Hf2ZnSi4 (space group Cmcm) by r²SCAN -> formation energy per atom -0.45 eV per atom
rhombohedral Al$_{2}$(CN$_{2}$)$_{3}$ (space group R-3c) by r2SCAN+rVV10 -> rigidity modulus 57 GPa, E-modulus 146 GPa
tetragonal Ti$_{2}$Co$_{2}$In (space group P4/mbm), (211) slab by r²SCAN -> E$_{surf}$ 1.86 J/m^2
Cr4CH3 (space group R-3m) by r²SCAN -> volume per atom 7.9 Å3/atom
cubic MnCoIrSi (space group F-43m) by r²SCAN -> rigidity modulus 95 GPa, E-modulus 252 GPa
monoclinic Zn$_{3}$Be$_{2}$SiP$_{2}$Se$_{4}$ (space group Cm) by r²SCAN -> incompressibility 74 GPa
tetragonal AcFe$_{2}$Ge$_{2}$ (space group I4/mmm) by GGA-PBEsol -> formation energy per atom -0.43 eV per atom
hexagonal BaBeSiO$_{4}$ (space group P6$_{3}$) by the RPA on formation and cohesion (on r2SCAN's orbitals) -> formation energy from exact exchange plus RPA correlation (EXX+RPA) -3.24 eV per atom, cohesive energy in the random-phase approximation 6.00 eV per atom
LuMn2Ge2 (space group I4/mmm) by r²SCAN -> site magnetic moment (max.) 3.37 μ_B, magnetisation μ$_{0M}$ 0.00 T, abs((N_↑ − N_↓)/(N_↑ + N_↓)) at E$_{F}$ 0.00 %, energetic preference for ferromagnetism over the lowest-lying alternative ordering -35 meV per magnetic atom [expt.: ordered moment 2.32 μB (polycrystal, for Mn, 2 K, neutron powder diffraction)]
orthorhombic Sm$_{5}$Ni$_{3}$C (space group Cmcm) by r²SCAN (remark: 4f moments left out; the magnetic order is undecided) -> site magnetic moment (max.) 0.10 μ_B, magnetisation μ$_{0M}$ 0.01 T, abs((N_↑ − N_↓)/(N_↑ + N_↓)) at E$_{F}$ 6 %
hexagonal Lu$_{2}$CuFeO$_{5}$ (space group P-6m2) by r2SCAN+U -> magnetic moment per atom 0.00 Bohr magnetons per atom
Ba2Sr2MnFeTaWO12 (space group P-4) by r²SCAN (remark: not an altermagnet) -> spin polarisation of the current along its most favourable direction 0.00 %, largest altermagnetic band splitting 0.00 eV, mean altermagnetic band splitting 0.000 eV
triclinic TiSi$_{2}$O$_{5}$ (space group P1) by r2SCAN+U -> formation energy per atom -2.96 eV per atom
La2Re3O9 (space group P-3c1), (10-12) surface by r²SCAN -> E$_{surf}$ 1.24 J/m^2
trigonal Mg$_{5}$CrAs$_{4}$ (space group P-3m1) by r2SCAN+rVV10 -> magnetic moment per atom 0.03 Bohr magnetons per atom
orthorhombic Sr$_{2}$TeO$_{5}$ (space group P2$_{1}$2$_{1}$2$_{1}$) by r²SCAN -> mass per unit volume 5.67 g/cm^3, energy relative to the most stable decomposition products 3 meV/atom, cohesion energy 4.84 eV per atom